Relaxed structures from a DFT study of vanadium (V, which isn't a vacancy) on Sb's site in Sb2S3 (Pnma)

They can include metastable forms and reference structures, such as a clean host or a free molecule. Learned potentials proposed many of the starting structures, and made any amorphous part.

A periodic cell (S72Sb47V, charge -3, atomic moments summing to 2.5 μB), relaxed in r2SCAN+rVV10:
120
Lattice="0 11.4668 -11.2231 0 -11.4668 -11.2231 -11.522 0 -11.2231" pbc="T T T"
S -11.353 -0.571 -29.762
Sb -11.516 3.235 -29.647
Sb -9.583 -1.146 -28.007
S -7.733 1.463 -27.011
S -7.639 -2.39 -26.06
Sb -9.613 2.522 -25.694
S -9.638 6.308 -25.479
S -9.656 -5.234 -25.411
S -9.628 0.506 -24.18
S -5.806 0.454 -24.229
Sb -9.639 -3.166 -23.995
Sb -5.776 -3.185 -23.988
S -11.504 -7.872 -23.566
S -7.679 3.409 -23.456
S -7.7 -4.243 -22.7
S -11.476 7.209 -22.708
S -7.816 7.342 -22.666
V -11.416 -10.141 -22.603
Sb -7.579 1.152 -22.469
Sb -3.554 1.072 -22.437
S -10.409 10.578 -22.038
Sb -9.654 -6.883 -21.88
Sb -5.654 4.534 -21.673
Sb -9.582 4.556 -21.668
S -2.164 -1.398 -21.454
S -9.679 -1.436 -21.313
S -5.856 -1.426 -21.347
S -1.708 2.172 -20.96
S -9.726 -9.185 -20.939
S -9.603 2.312 -20.656
S -5.743 2.289 -20.67
Sb -10.959 9.032 -20.257
Sb -3.899 -2.568 -20.218
Sb -7.755 -2.532 -20.071
S -7.727 -6.283 -19.967
S -7.655 5.238 -19.952
S -3.781 5.156 -19.991
S -3.868 -6.251 -19.908
Sb -7.913 8.698 -19.891
S -3.815 -0.553 -18.585
S -7.697 -0.489 -18.581
Sb -7.648 3.203 -18.46
S -7.753 10.834 -18.548
Sb -7.712 -8.256 -18.407
Sb -3.803 3.209 -18.418
S -1.908 -3.516 -17.764
S -9.658 -3.383 -17.823
S -5.807 -3.423 -17.771
S -5.778 7.941 -17.63
S -9.522 7.951 -17.581
S -1.951 -7.164 -17.152
S -9.637 -7.126 -17.167
S -9.579 4.334 -17.201
S -5.698 4.292 -17.177
S -1.886 4.342 -17.171
S -5.818 -7.187 -17.146
Sb -1.945 -1.236 -16.854
Sb -5.775 -1.133 -16.856
Sb -9.64 -1.15 -16.799
Sb -5.74 10.226 -16.737
Sb -3.903 -4.514 -16.075
Sb -7.739 -4.517 -15.992
Sb -0.108 -4.602 -15.947
Sb -7.698 6.851 -15.92
Sb -3.837 6.883 -15.917
S -11.5 1.522 -15.798
S -7.649 1.51 -15.815
S -3.802 1.463 -15.789
S -0.004 1.456 -15.773
S -3.843 -10.038 -15.727
S -7.734 -2.214 -15.078
S -3.863 -2.245 -15.093
S -0.048 -2.338 -14.971
S -3.849 9.195 -14.993
Sb -9.567 2.681 -14.609
Sb -1.917 -8.928 -14.469
Sb -5.726 2.539 -14.498
Sb -1.91 2.523 -14.462
Sb -5.777 -8.981 -14.448
S -5.848 -5.114 -14.256
S -2.029 -5.211 -14.243
S -1.894 6.338 -14.19
S -5.679 6.194 -14.147
S -9.657 0.698 -13.098
S -5.757 0.515 -13.017
S -1.924 0.511 -12.957
S -1.734 -10.92 -12.927
Sb -1.988 -3.153 -12.764
Sb -9.706 -3.018 -12.804
Sb -5.851 -3.091 -12.649
Sb -1.929 8.458 -12.482
S -3.827 -8.08 -12.272
S -7.664 3.453 -12.252
S -3.851 3.419 -12.213
S -0.016 3.428 -12.189
S -3.934 -4.264 -11.483
S -0.101 -4.217 -11.467
S -3.791 7.17 -11.41
Sb -7.926 1.143 -11.294
Sb -3.969 1.154 -11.229
Sb -0.006 1.169 -11.205
Sb -1.809 -6.965 -10.706
Sb -5.828 4.549 -10.443
Sb -1.955 4.563 -10.426
S -5.887 -1.456 -10.108
S -2.037 -1.433 -10.099
S -5.798 2.29 -9.464
S -1.943 2.31 -9.419
Sb -3.994 -2.541 -8.918
S -0.01 -6.295 -8.822
Sb -0.092 -2.535 -8.824
S 0 5.258 -8.717
S -3.956 -0.547 -7.308
S -0.088 -0.489 -7.348
Sb -3.867 3.189 -7.204
Sb -0.011 3.229 -7.211
S -1.977 -3.429 -6.534
Sb -1.968 -1.162 -5.588
Sb -0.077 -4.547 -4.71
S -0.029 -2.219 -3.834

A periodic cell (S72Sb47V, charge -1, atomic moments summing to 2.5 μB), relaxed in r2SCAN+rVV10:
120
Lattice="0 11.4668 -11.2231 0 -11.4668 -11.2231 -11.522 0 -11.2231" pbc="T T T"
S -11.52 -0.543 -29.831
Sb -11.512 3.214 -29.702
Sb -9.597 -1.187 -28.086
S -11.513 1.419 -27.028
S -7.685 1.412 -27.029
S -11.518 -2.314 -26.322
S -7.667 -2.313 -26.336
Sb -9.592 2.502 -25.754
S -9.589 -5.218 -25.561
S -9.601 6.247 -25.568
S -9.591 0.497 -24.224
S -5.74 0.476 -24.229
Sb -9.586 -3.182 -24.056
Sb -5.748 -3.203 -24.047
S -11.511 -7.894 -23.536
S -11.514 3.421 -23.463
S -7.662 3.416 -23.472
S -7.669 -4.295 -22.79
S -11.518 -4.248 -22.78
S -7.694 7.173 -22.78
V -11.508 -10.08 -22.512
Sb -3.684 1.138 -22.477
Sb -11.516 1.158 -22.481
Sb -7.615 1.158 -22.488
Sb -9.657 -6.924 -21.873
Sb -9.579 4.537 -21.702
Sb -5.707 4.54 -21.678
S -9.588 -1.454 -21.409
S -5.752 -1.462 -21.404
S -1.892 -1.439 -21.408
S -9.631 10.031 -21.411
S -9.735 -9.227 -20.902
S -1.765 2.237 -20.904
S -9.588 2.281 -20.711
S -5.745 2.284 -20.695
Sb -11.516 -2.558 -20.162
Sb -7.671 -2.567 -20.152
Sb -3.824 -2.546 -20.146
Sb -11.519 8.909 -20.137
Sb -7.694 8.925 -20.148
S -11.512 -6.274 -20.037
S -7.699 -6.291 -19.978
S -11.513 5.202 -19.96
S -3.802 5.175 -19.979
S -3.837 -6.26 -19.948
S -7.667 5.208 -19.949
S -11.516 -0.531 -18.635
S -7.676 -0.54 -18.629
S -3.83 -0.534 -18.62
S -7.688 10.937 -18.623
Sb -7.677 -8.274 -18.454
Sb -7.676 3.178 -18.451
Sb -3.824 3.191 -18.456
Sb -11.513 3.193 -18.419
S -9.599 -3.455 -17.86
S -5.754 -3.455 -17.864
S -5.764 8.016 -17.871
S -1.918 -3.458 -17.845
S -9.602 8.009 -17.846
S -9.608 -7.181 -17.188
S -5.769 -7.227 -17.17
S -1.916 -7.186 -17.165
S -5.735 4.24 -17.174
S -9.59 4.282 -17.166
S -1.897 4.285 -17.189
Sb -9.603 -1.185 -16.878
Sb -5.766 -1.189 -16.872
Sb -1.919 -1.188 -16.862
Sb -5.751 10.28 -16.877
Sb -11.521 -4.573 -16.1
Sb -7.681 -4.581 -16.102
Sb -3.838 -4.583 -16.092
Sb 0.001 -4.584 -16.085
Sb -7.682 6.886 -16.095
Sb -3.838 6.888 -16.105
S -3.81 -10.074 -15.767
S -11.514 1.408 -15.781
S -7.693 1.393 -15.77
S -3.82 1.412 -15.809
S -11.52 -2.303 -15.116
S -7.681 -2.31 -15.122
S -3.848 -2.316 -15.109
S -3.837 9.159 -15.128
Sb -5.748 -8.992 -14.519
Sb -1.895 -8.984 -14.478
Sb -9.61 2.482 -14.478
Sb -5.759 2.476 -14.523
Sb -1.915 2.503 -14.532
S -5.766 -5.232 -14.341
S -1.927 -5.219 -14.336
S -5.751 6.238 -14.344
S -1.921 6.249 -14.347
S -5.767 0.478 -13.007
S -1.916 0.498 -13.002
S -1.768 -10.926 -12.879
S -9.733 0.538 -12.883
Sb -9.605 -3.189 -12.825
Sb -5.768 -3.204 -12.824
Sb -1.931 -3.183 -12.832
Sb -1.915 8.277 -12.824
S -3.828 -8.066 -12.261
S -7.674 3.401 -12.262
S -3.842 3.416 -12.248
S -3.846 -4.295 -11.565
S -3.825 7.171 -11.557
S 0.001 7.17 -11.565
Sb -7.819 1.138 -11.255
Sb -3.891 1.158 -11.265
Sb -1.844 -6.923 -10.646
Sb -5.792 4.543 -10.453
Sb -1.923 4.537 -10.48
S -5.765 -1.462 -10.182
S -1.923 -1.455 -10.185
S -5.761 2.284 -9.474
S -1.918 2.281 -9.488
Sb -3.842 -2.565 -8.927
S -3.838 -0.536 -7.408
Sb -3.828 3.177 -7.225
S -1.917 -3.453 -6.641
Sb -1.912 -1.184 -5.655

A periodic cell (S72Sb47V, charge +1, atomic moments summing to 1 μB), relaxed in r2SCAN+rVV10:
120
Lattice="0 11.4668 -11.2231 0 -11.4668 -11.2231 -11.522 0 -11.2231" pbc="T T T"
S -11.519 -0.497 -29.821
Sb -11.521 3.228 -29.554
Sb -9.598 -1.163 -28.085
S -11.52 1.476 -26.986
S -7.702 1.484 -27.024
S -7.666 -2.286 -26.327
Sb -9.606 2.558 -25.706
S -9.596 -5.179 -25.564
S -9.606 6.281 -25.531
S -9.584 0.539 -24.201
S -5.75 0.519 -24.222
Sb -5.762 -3.205 -24.039
Sb -9.596 -3.146 -24.045
S -11.519 -7.756 -23.773
S -11.52 3.451 -23.427
S -7.647 3.451 -23.423
V -11.518 -9.614 -22.773
S -7.706 -4.279 -22.762
S -7.686 7.194 -22.753
S -11.52 7.211 -22.746
Sb -7.603 1.163 -22.454
Sb -3.664 1.204 -22.489
Sb -9.556 -6.807 -21.651
Sb -5.763 4.539 -21.747
Sb -9.596 4.581 -21.644
S -9.597 -1.42 -21.408
S -5.762 -1.424 -21.408
S -1.921 -1.398 -21.401
S -9.593 10.067 -21.403
S -9.858 -9.216 -21.014
S -1.662 2.251 -21.02
S -9.587 2.312 -20.667
S -5.723 2.309 -20.69
Sb -11.52 -2.522 -20.159
Sb -3.831 -2.516 -20.153
Sb -7.683 8.949 -20.153
Sb -11.517 8.972 -20.154
Sb -7.674 -2.525 -20.143
S -7.769 -6.3 -19.944
S -3.834 -6.238 -19.919
S -11.517 5.229 -19.896
S -7.682 5.232 -19.918
S -3.749 5.166 -19.945
S -11.521 -0.507 -18.62
S -7.681 -0.505 -18.62
S -3.838 -0.507 -18.611
S -7.681 10.959 -18.609
Sb -7.639 3.161 -18.518
Sb -11.52 3.157 -18.436
Sb -7.733 -8.327 -18.323
Sb -3.786 3.142 -18.321
S -9.603 -3.431 -17.843
S -5.772 -3.429 -17.849
S -1.923 -3.43 -17.847
S -9.598 8.035 -17.844
S -5.751 8.038 -17.845
S -5.833 -7.199 -17.21
S -5.688 4.269 -17.209
S -1.943 -7.236 -17.14
S -9.63 -7.135 -17.106
S -9.573 4.228 -17.139
S -1.89 4.334 -17.104
Sb -9.598 -1.166 -16.878
Sb -5.758 -1.168 -16.865
Sb -1.919 -1.163 -16.862
Sb -5.759 10.3 -16.864
Sb -7.684 -4.542 -16.071
Sb -3.83 -4.545 -16.097
Sb 0 -4.548 -16.088
Sb -7.698 6.924 -16.098
Sb -3.842 6.925 -16.067
S -3.842 -10.057 -15.752
S -11.519 1.433 -15.827
S -7.679 1.406 -15.752
S -3.819 1.483 -15.798
S -11.521 -2.26 -15.082
S -7.673 -2.279 -15.088
S -3.854 -2.286 -15.107
S -0.001 -2.284 -15.098
S -3.848 9.188 -15.085
Sb -1.923 -8.866 -14.671
Sb -9.597 2.6 -14.673
Sb -5.756 -8.933 -14.478
Sb -5.766 2.532 -14.481
Sb -1.913 2.556 -14.481
S -5.762 -5.222 -14.332
S -1.929 -5.178 -14.342
S -5.762 6.246 -14.33
S -1.918 6.284 -14.305
S -5.774 0.521 -12.996
S -1.937 0.537 -12.977
S -1.664 -10.743 -12.854
S -9.852 0.722 -12.854
Sb -9.605 -3.159 -12.797
Sb -5.764 -3.207 -12.817
Sb -1.931 -3.148 -12.821
Sb -1.918 8.309 -12.792
S -3.855 -7.984 -12.237
S -3.872 3.449 -12.197
S -7.666 3.485 -12.232
S -0.001 -4.209 -11.552
S -3.819 -4.281 -11.539
S -3.835 7.195 -11.528
Sb -7.861 1.206 -11.263
Sb -3.92 1.161 -11.229
Sb 0 1.176 -11.245
Sb -5.753 4.54 -10.519
Sb -1.954 -6.802 -10.424
Sb -1.914 4.58 -10.421
S -5.759 -1.424 -10.185
S -1.925 -1.42 -10.182
S -5.793 2.31 -9.462
S -1.931 2.312 -9.443
Sb -3.845 -2.524 -8.917
S 0.001 -6.234 -8.7
S -3.839 -0.503 -7.396
Sb -3.877 3.161 -7.292
S -1.92 -3.429 -6.62
Sb -1.919 -1.165 -5.654
Sb -0.003 -4.525 -4.829

A periodic cell (S36Sb23V, charge +2), relaxed in r2SCAN+rVV10 with forces of up to 0.14 eV/Å left:
60
Lattice="0 0 -11.2231 0 -11.4668 0 -11.522 0 0" pbc="T T T"
S -10.46 -0.711 -10.614
Sb -5.557 -6.999 -10.54
Sb -9.415 -6.85 -10.492
Sb -1.69 -7.053 -10.423
S -2.201 -1.469 -10.153
S -5.812 -1.565 -10.052
S -1.522 -9.467 -9.731
S -9.667 -9.206 -9.711
S -5.642 -9.275 -9.526
Sb -0.099 -2.206 -9.046
Sb -3.919 -2.72 -8.866
S -7.586 -6.328 -8.754
S -3.602 -6.461 -8.738
S -11.432 -6.299 -8.7
Sb -7.633 -2.556 -8.613
S -7.867 -0.462 -7.354
S -3.919 -0.632 -7.339
S -0.118 -0.44 -7.275
Sb -7.59 -8.341 -7.218
Sb -3.728 -8.441 -7.129
Sb -11.409 -8.328 -7.149
S -6.037 -3.395 -6.781
S -1.937 -3.481 -6.602
S -9.691 -3.48 -6.515
S -5.631 -7.276 -6.003
S -9.483 -7.197 -5.958
S -1.829 -7.283 -5.847
Sb -5.83 -1.173 -5.61
Sb -2.034 -1.224 -5.609
Sb -9.717 -1.206 -5.517
Sb -0.108 -4.546 -4.905
Sb -7.845 -4.588 -4.783
Sb -3.889 -4.648 -4.713
S -11.391 -10.024 -4.567
S -3.705 -10.1 -4.475
S -7.604 -10.047 -4.517
S -4.034 -2.317 -3.951
S -7.745 -2.325 -3.802
S -0.092 -2.336 -3.794
Sb -1.766 -8.953 -3.301
Sb -9.485 -8.854 -3.335
Sb -5.656 -8.981 -3.229
S -9.689 -5.215 -3.068
S -2.042 -5.204 -3.071
S -5.811 -5.272 -3.031
S -5.683 -11.003 -1.733
S -9.652 -10.784 -1.734
S -1.55 -10.883 -1.562
Sb -9.692 -3.158 -1.639
Sb -5.832 -3.272 -1.479
Sb -2.015 -3.171 -1.48
S -11.351 -8.061 -1.088
S -3.742 -8.074 -1.032
S -7.561 -8.02 -0.994
S -7.8 -4.259 -0.267
S -0.101 -4.245 -0.306
S -3.865 -4.381 -0.22
V -11.415 -10.077 -0.15
Sb -7.72 -10.303 -0.005
Sb -3.778 -10.33 -0.026

A periodic cell (S36Sb23V, charge +2), relaxed in r2SCAN+rVV10 with forces of up to 0.13 eV/Å left:
60
Lattice="0 0 -11.2231 0 -11.4668 0 -11.522 0 0" pbc="T T T"
Sb -7.579 -10.269 -11.218
S -10.435 -0.715 -10.589
Sb -5.518 -6.974 -10.541
Sb -1.633 -7.027 -10.39
Sb -9.381 -6.828 -10.447
S -2.235 -1.45 -10.179
S -5.874 -1.499 -10.088
S -1.47 -9.434 -9.696
S -9.614 -9.201 -9.698
S -5.614 -9.238 -9.501
Sb -0.143 -2.18 -9.039
Sb -3.989 -2.648 -8.879
S -3.55 -6.438 -8.737
S -11.37 -6.275 -8.667
S -7.562 -6.285 -8.73
Sb -7.715 -2.452 -8.66
S -3.982 -0.566 -7.367
S -7.924 -0.38 -7.358
S -0.182 -0.402 -7.284
Sb -7.54 -8.305 -7.198
Sb -3.662 -8.411 -7.106
Sb -11.352 -8.314 -7.107
S -6.126 -3.32 -6.841
S -2.013 -3.436 -6.633
S -9.756 -3.429 -6.546
S -5.577 -7.248 -5.996
S -9.437 -7.172 -5.918
S -1.773 -7.252 -5.84
Sb -2.14 -1.181 -5.628
Sb -5.942 -1.11 -5.636
Sb -9.819 -1.165 -5.517
Sb -0.179 -4.491 -4.943
Sb -7.924 -4.532 -4.822
Sb -3.981 -4.606 -4.721
S -3.659 -10.056 -4.452
S -11.351 -9.995 -4.538
S -7.548 -10 -4.496
S -4.1 -2.276 -3.958
S -7.802 -2.269 -3.832
S -0.16 -2.283 -3.823
Sb -9.44 -8.838 -3.296
Sb -5.609 -8.934 -3.201
Sb -1.729 -8.944 -3.24
S -9.742 -5.179 -3.103
S -2.111 -5.159 -3.107
S -5.881 -5.234 -3.044
S -5.616 -10.971 -1.719
S -9.603 -10.758 -1.693
Sb -9.757 -3.136 -1.64
S -1.507 -10.863 -1.535
Sb -5.898 -3.234 -1.497
Sb -2.071 -3.141 -1.497
S -11.286 -8.031 -1.078
S -7.51 -7.99 -0.987
S -3.684 -8.037 -0.998
S -7.862 -4.233 -0.277
S -0.161 -4.232 -0.331
S -3.928 -4.336 -0.242
V -11.303 -10.019 -0.108
Sb -3.657 -10.313 -0.002

A periodic cell (S36Sb23V, charge -2, atomic moments summing to 3 μB), relaxed in r2SCAN+rVV10 with forces of up to 0.15 eV/Å left:
60
Lattice="0 0 -11.2231 0 -11.4668 0 -11.522 0 0" pbc="T T T"
Sb -3.539 -10.307 -11.2
Sb -9.48 -6.907 -10.592
Sb -1.688 -6.94 -10.633
S -10.381 -0.948 -10.533
Sb -5.572 -6.912 -10.383
S -5.878 -1.438 -10.073
S -2.215 -1.441 -10.086
S -1.605 -9.259 -9.668
S -9.549 -9.167 -9.612
S -5.632 -9.161 -9.401
Sb -0.129 -2.367 -9.057
Sb -7.784 -2.559 -8.878
S -11.4 -6.249 -8.796
Sb -4.037 -2.619 -8.847
S -3.663 -6.29 -8.708
S -7.538 -6.215 -8.712
Sb -7.535 -8.243 -7.26
S -7.8 -0.557 -7.315
S -3.981 -0.582 -7.293
S -0.132 -0.485 -7.294
Sb -3.687 -8.273 -7.183
Sb -11.37 -8.21 -7.204
S -9.707 -3.46 -6.483
S -5.871 -3.464 -6.47
S -2.032 -3.466 -6.5
S -9.468 -7.124 -5.956
S -5.6 -7.233 -5.927
S -1.766 -7.144 -5.922
Sb -9.761 -1.158 -5.588
Sb -2.075 -1.178 -5.58
Sb -5.924 -1.183 -5.529
Sb -4.015 -4.558 -4.78
Sb -7.884 -4.546 -4.751
Sb -0.151 -4.547 -4.76
S -7.58 -9.99 -4.572
S -3.691 -10.054 -4.499
S -11.401 -9.979 -4.521
S -7.794 -2.274 -3.76
S -3.952 -2.293 -3.77
S -0.117 -2.268 -3.775
Sb -9.466 -8.881 -3.27
Sb -5.648 -9.006 -3.228
Sb -1.791 -8.969 -3.185
S -5.872 -5.202 -2.986
S -2.026 -5.17 -2.994
S -9.715 -5.126 -2.994
S -5.653 -11 -1.755
S -9.522 -10.844 -1.747
S -1.637 -10.93 -1.614
Sb -5.864 -3.156 -1.527
Sb -2.043 -3.13 -1.524
Sb -9.742 -3.013 -1.519
S -11.373 -7.885 -1.051
S -3.721 -8.059 -1.009
S -7.514 -8.025 -1.023
S -7.812 -4.167 -0.254
S -3.927 -4.264 -0.236
S -0.083 -4.197 -0.25
Sb -7.63 -10.299 -0.058
V -11.291 -10.163 -0.044

A periodic cell (S72Sb47V, charge -2, atomic moments summing to 3 μB), relaxed in r2SCAN+rVV10:
120
Lattice="0 11.4668 -11.2231 0 -11.4668 -11.2231 -11.522 0 -11.2231" pbc="T T T"
Sb -11.461 3.232 -29.671
Sb -9.624 -1.169 -28.132
S -11.486 1.454 -27.015
S -7.672 1.454 -27.024
S -7.699 -2.292 -26.334
Sb -9.564 2.532 -25.726
S -9.607 -5.2 -25.561
S -9.648 6.289 -25.478
S -9.573 0.519 -24.206
S -5.732 0.478 -24.232
Sb -9.61 -3.186 -24.052
Sb -5.789 -3.215 -24.041
S -11.431 -7.906 -23.547
S -7.633 3.436 -23.473
S -11.484 3.456 -23.438
S -7.699 -4.29 -22.767
S -7.744 7.309 -22.724
V -11.328 -10.169 -22.555
Sb -3.53 1.147 -22.46
Sb -11.466 1.191 -22.462
Sb -7.536 1.176 -22.499
Sb -9.578 -6.9 -21.865
S -10.355 10.513 -21.832
Sb -9.522 4.575 -21.702
Sb -5.619 4.575 -21.655
S -9.611 -1.43 -21.369
S -5.829 -1.44 -21.36
S -2.162 -1.438 -21.382
S -9.638 -9.192 -20.912
S -1.653 2.192 -20.948
S -9.554 2.332 -20.681
S -5.687 2.308 -20.695
Sb -7.625 8.982 -20.274
Sb -3.964 -2.592 -20.104
Sb -7.727 -2.542 -20.097
S -11.468 -6.28 -20.047
S -7.661 -6.268 -19.967
S -3.732 5.177 -19.99
S -11.486 5.254 -19.961
S -7.601 5.251 -19.958
S -3.809 -6.241 -19.922
S -3.896 -0.571 -18.562
S -7.705 -0.528 -18.563
S -0.068 -0.492 -18.582
S -7.687 10.946 -18.614
Sb -11.486 3.227 -18.453
Sb -7.617 3.203 -18.487
Sb -7.646 -8.26 -18.441
Sb -3.765 3.21 -18.443
S -5.821 -3.452 -17.761
S -1.965 -3.468 -17.788
S -9.629 -3.431 -17.789
S -9.628 8.003 -17.831
S -5.758 8.019 -17.809
S -5.75 -7.2 -17.157
S -1.891 -7.163 -17.16
S -9.577 -7.139 -17.178
S -9.545 4.319 -17.211
S -5.668 4.273 -17.187
S -1.843 4.328 -17.188
Sb -5.806 10.301 -16.851
Sb -9.646 -1.162 -16.823
Sb -5.8 -1.182 -16.797
Sb -1.941 -1.18 -16.842
Sb -3.863 -4.57 -16.064
Sb -0.033 -4.554 -16.112
Sb -7.761 6.923 -16.133
Sb -3.927 6.914 -16.1
Sb -7.738 -4.572 -15.991
S -11.444 1.472 -15.801
S -7.612 1.473 -15.822
S -3.769 1.451 -15.807
S -3.77 -10.053 -15.74
S -0.014 -2.304 -15.088
S -3.85 9.173 -15.079
S -7.72 -2.293 -15.029
S -3.878 -2.315 -15.047
Sb -9.522 2.603 -14.58
Sb -5.715 -8.978 -14.495
Sb -1.836 -8.966 -14.459
Sb -5.695 2.533 -14.53
Sb -1.875 2.531 -14.51
S -5.808 -5.217 -14.264
S -1.939 -5.209 -14.314
S -5.782 6.251 -14.339
S -1.946 6.253 -14.293
S -5.704 0.519 -13.031
S -1.87 0.526 -12.985
S -9.587 0.636 -13.04
S -1.667 -10.937 -12.897
Sb -5.79 -3.16 -12.811
Sb -1.94 -3.18 -12.826
Sb -9.705 -3.057 -12.79
Sb -1.979 8.281 -12.811
S -3.764 -8.068 -12.278
S -7.608 3.444 -12.263
S -3.807 3.448 -12.245
S -3.852 -4.257 -11.53
S -0.005 -4.24 -11.533
S -3.885 7.165 -11.528
S -0.038 7.208 -11.529
Sb -7.787 1.164 -11.301
Sb -3.862 1.193 -11.264
Sb -1.724 -6.956 -10.705
Sb -1.878 4.575 -10.458
Sb -5.743 4.566 -10.434
S -5.688 -1.393 -10.167
S -1.9 -1.423 -10.147
S -5.728 2.301 -9.471
S -1.893 2.319 -9.466
Sb -0.092 9.098 -9.113
Sb -3.814 -2.544 -8.93
Sb -0.001 -2.536 -8.878
S -3.844 -0.526 -7.368
S -0.006 -0.512 -7.359
Sb -3.801 3.194 -7.21
S -1.923 -3.427 -6.593
Sb -1.974 -1.165 -5.614
Sb -0.045 -4.563 -4.786
S -0.035 -2.284 -3.813

A periodic cell (S36Sb23V, charge -4, atomic moments summing to 1.8 μB), relaxed in r2SCAN+rVV10 with forces of up to 0.10 eV/Å left:
60
Lattice="0 0 -11.2231 0 -11.4668 0 -11.522 0 0" pbc="T T T"
S -10.671 -0.92 -10.907
Sb -1.707 -6.978 -10.665
Sb -9.531 -6.673 -10.677
Sb -5.622 -6.981 -10.462
S -5.999 -1.578 -10.178
S -2.371 -1.428 -10.143
S -1.633 -9.299 -9.717
S -9.619 -9.193 -9.747
S -5.701 -9.228 -9.453
Sb -11.156 -2.461 -9.116
Sb -4.128 -2.633 -8.879
S -3.703 -6.383 -8.753
S -11.411 -6.305 -8.802
S -7.612 -6.291 -8.759
Sb -8.115 -2.791 -8.69
S -7.853 -0.625 -7.468
S -3.996 -0.588 -7.413
S -11.447 -0.533 -7.388
Sb -3.736 -8.376 -7.262
Sb -11.384 -8.319 -7.282
Sb -7.603 -8.336 -7.327
S -1.904 -3.513 -6.677
S -5.904 -3.53 -6.573
S -9.582 -3.508 -6.467
S -5.661 -7.318 -6.029
S -1.792 -7.253 -6.012
S -9.498 -7.188 -6.025
Sb -1.986 -1.265 -5.712
Sb -5.867 -1.27 -5.623
Sb -9.706 -1.185 -5.587
Sb -3.89 -4.664 -4.773
Sb -0.229 -4.589 -4.772
Sb -7.68 -4.587 -4.701
S -3.706 -10.086 -4.569
S -11.437 -9.986 -4.571
S -7.622 -10.024 -4.604
S -3.891 -2.258 -4.073
S -0.101 -2.267 -3.915
S -7.671 -2.315 -3.774
Sb -9.496 -8.84 -3.356
Sb -5.67 -9.034 -3.272
Sb -1.838 -8.942 -3.28
S -9.69 -5.237 -3.065
S -2.045 -5.118 -3.078
S -5.662 -5.166 -3.018
S -5.652 -11.035 -1.821
S -9.586 -10.799 -1.831
S -1.667 -10.897 -1.665
Sb -9.619 -3.291 -1.474
Sb -5.52 -2.962 -1.262
S -7.534 -8.054 -1.089
S -3.752 -8.047 -1.055
S -11.43 -7.906 -1.135
Sb -2.49 -2.655 -1.124
S -7.79 -4.399 -0.214
Sb -3.647 -10.365 -0.067
Sb -7.792 -10.296 -0.058
V -11.313 -10.122 -0.108
S -3.9 -4.46 -0.08
S -11.295 -4.378 -0.06

A periodic cell (S72Sb47V, charge -4, atomic moments summing to 1.8 μB), relaxed in r2SCAN+rVV10:
120
Lattice="0 11.4668 -11.2231 0 -11.4668 -11.2231 -11.522 0 -11.2231" pbc="T T T"
Sb -9.662 -1.108 -28.067
S -7.809 1.477 -27.002
S -7.645 -2.253 -26.227
Sb -9.672 2.559 -25.69
S -9.655 -5.205 -25.458
S -9.774 6.273 -25.506
S -9.7 0.538 -24.18
S -5.866 0.478 -24.239
Sb -9.641 -3.224 -23.832
Sb -5.459 -2.812 -23.646
S -7.722 3.428 -23.505
S -7.774 7.319 -22.735
V -11.42 -10.133 -22.592
S -7.971 -4.415 -22.548
Sb -7.704 1.181 -22.498
Sb -3.678 1.164 -22.473
S -11.291 7.158 -22.476
S -10.652 10.612 -22.058
Sb -9.571 -6.827 -21.806
Sb -5.736 4.583 -21.678
Sb -9.708 4.652 -21.68
S -5.85 -1.455 -21.39
S -9.646 -1.436 -21.39
S -2.331 -1.322 -21.341
S -1.746 2.171 -20.982
S -9.783 -9.22 -20.944
S -9.641 2.344 -20.652
S -5.775 2.319 -20.713
Sb -11.226 8.968 -20.343
Sb -7.855 -2.597 -20.104
Sb -3.975 -2.564 -19.99
S -3.814 5.172 -20.024
S -7.805 -6.338 -19.934
S -7.667 5.269 -19.944
S -3.911 -6.284 -19.849
Sb -8.263 8.708 -19.834
S -7.956 10.911 -18.735
S -7.666 -0.51 -18.641
S -3.934 -0.518 -18.546
S -0.022 -0.541 -18.536
Sb -7.696 3.203 -18.506
Sb -3.854 3.211 -18.475
Sb -7.79 -8.332 -18.358
Sb -0.049 3.208 -18.427
S -9.685 -3.357 -17.956
S -5.856 -3.455 -17.755
S -2.024 -3.491 -17.806
S -5.894 7.984 -17.822
S -9.561 7.994 -17.68
S -9.701 -7.153 -17.155
S -5.89 -7.221 -17.165
S -9.594 4.308 -17.209
S -5.729 4.268 -17.198
S -1.94 4.315 -17.191
S -1.967 -7.223 -17.137
Sb -9.756 -1.164 -16.854
Sb -1.922 -1.23 -16.832
Sb -5.889 -1.148 -16.845
Sb -5.839 10.22 -16.826
Sb -3.921 -4.514 -16.11
Sb -3.881 6.848 -15.957
Sb -7.765 -4.557 -15.948
Sb -0.061 -4.644 -15.884
Sb -7.563 6.944 -15.941
S -11.493 1.492 -15.796
S -7.665 1.494 -15.804
S -3.848 1.461 -15.787
S -0.081 1.472 -15.756
S -3.867 -10.042 -15.72
S -3.892 9.287 -15.321
S -3.903 -2.298 -15.066
S -0.06 -2.313 -15.091
S -7.839 -2.24 -15.112
Sb -5.756 2.591 -14.558
Sb -9.591 2.682 -14.617
Sb -1.924 -8.924 -14.498
Sb -1.972 2.56 -14.487
Sb -5.819 -8.944 -14.443
S -5.912 -5.157 -14.294
S -1.991 -5.217 -14.273
S -1.997 6.433 -14.296
S -5.628 6.359 -14.234
S -9.673 0.715 -13.064
S -5.794 0.579 -13.024
S -1.742 -10.903 -12.889
S -1.968 0.565 -12.949
Sb -9.769 -3.162 -12.758
Sb -2.015 -3.14 -12.763
Sb -5.869 -3.038 -12.683
S -0.016 -7.944 -12.364
S -3.871 -8.038 -12.34
Sb -2.515 8.91 -12.321
S -7.679 3.472 -12.203
S -3.902 3.456 -12.138
S -0.074 3.479 -12.15
S -3.944 -4.292 -11.59
S -0.155 -4.274 -11.486
Sb -7.927 1.164 -11.26
S -3.884 7.084 -11.275
Sb -4.042 1.112 -11.213
Sb -0.083 1.204 -11.171
Sb -1.788 -6.961 -10.707
Sb -5.818 4.529 -10.448
Sb -2.025 4.574 -10.403
S -5.763 -1.399 -10.333
S -2.003 -1.453 -10.21
S -5.843 2.269 -9.447
S -1.97 2.323 -9.383
Sb -4.006 -2.488 -9.036
S -0.056 -6.294 -8.801
Sb -0.117 -2.545 -8.799
S -0.025 5.245 -8.679
S -3.995 -0.493 -7.475
S -0.061 -0.427 -7.485
Sb -3.894 3.136 -7.171
Sb -0.007 3.176 -7.231
S -1.946 -3.353 -6.752
Sb -2.065 -1.102 -5.763
Sb -0.209 -4.505 -4.771
S -0.096 -2.166 -3.964
